Simulation summary

Task: estimate the HSE06 result for a neutral native O interstitial (O_{i}) in MgMnO2 (P2_1/m) (32-atom cell).
Answer: calculated largest gap near E_F 3.688 eV, calculated E_LUMO − E_HOMO 3.688 eV, total magnetic moment per cell 0.000 μ_B and highest spin magnetic moment among all atomic sites 4.520 μ_B

Q: What does r2SCAN give for RbTaP2O8 (C2/m)?
A: The calculated largest gap near E_F is 3.943 eV and the calculated E_LUMO − E_HOMO is 3.943 eV.

Task: estimate the TPSSh result for Si substituting for Sn in 2H-SnS2 (P-3m1) (16.7% Si).
Answer: calculated largest gap near E_F 1.990 eV and calculated E_LUMO − E_HOMO 1.990 eV
When undoped SnS2 (hexagonal, P-3m1) is measured, the band gap is 2.3 eV.

Q: What does B3PW91 give for neptunium dioxide (NpO2) (Fm-3m)?
A: The calculated largest gap near E_F is 2.563 eV, the calculated E_LUMO − E_HOMO is 2.563 eV and the highest spin magnetic moment among all atomic sites is 3.018 μ_B.
As measured, NpO2 (Fm-3m) has a band gap of 2.85 eV (film, 295 K, optical absorption).